Within AM05+SOC, TiNiCuAl (space group F-43m, no. 216) is found to have a DOS within ~0.2 eV of EF of 0.511 states/eV per atom. CaMg3Bi2N6 (space group P1, no. 1) was studied in r2SCAN, where its crystal density equals 5.555 g/cm3, its average nearest-neighbor distance equals 2.103 Å, its cell parameter a equals 5.558 Å, its b equals 6.159 Å, its c equals 6.174 Å and its avg. NN distance at the Bi site (4 neighbors) equals 2.128 Å. A15 iron was studied in r2SCAN, where its volume equals 12.0 A^3/atom. When Fe (Im-3m) is measured, the volume is 11.64 Å³/atom (10 K, diffraction). ordered GaSb0.75P0.25 (space group P-43m, no. 215) was studied in HISS, where its computed minimum direct band gap equals 1.227 eV. Li2Cd2PSb (space group R3m) was studied in HSE06 (remark: doubtful: it includes the strain energy of another functional's geometry), where its heat of formation equals -0.47 eV per atom. Within HSE06, ordered AgInSe0.5S0.5Te (space group C2, no. 5) is found to have a heat of formation of -0.47 eV per atom. Within MACE-MPA-0+D3(BJ) (machine-learned potential), Hf2PtS4Se2 (space group P3m1) is found to have an arithmetic mean of the Voigt and Reuss shear moduli of 25.10 GPa, a Hill Young's modulus EH of 61.90 GPa, an elastic tensor component C11 of 135.9 GPa, an elastic tensor component C12 of 34.70 GPa, an elastic tensor component C13 of 14.26 GPa and an elastic tensor component C33 of 33.47 GPa. Within SevenNet-l3i5 (machine-learned potential), Ce2O2Te (space group P-3m1) is found to have a wavenumber of the lowest-lying optical phonon at the Brillouin zone centre (negative if imaginary) of 84.13 cm⁻¹. Ti2NbAl2 (space group Amm2, no. 38) (in the Ti2VAl2 lattice) was studied in r2SCAN, where its average nearest-neighbor distance equals 2.618 Å and its avg. NN distance at the Nb site (11 neighbors) equals 2.755 Å. MgNi2In (space group P6_3/mmc, no. 194) was studied in PBEsol, where its electrical resistivity at 300 K equals 11.0 micro-ohm cm. Sc3FeRh2 (space group P4/mmm) was studied in r2SCAN, where its DOS within ~0.2 eV of EF equals 0.692 states/eV per atom, its DOS spin polarization near EF equals -45.66 % and its highest spin magnetic moment among all atomic sites equals 2.517 μ_B. KInSiGeO6 (space group C2) was studied in AK13 (remark: doubtful), where its harmonic average of the effective mass of holes over crystal directions equals 5.076 m_0.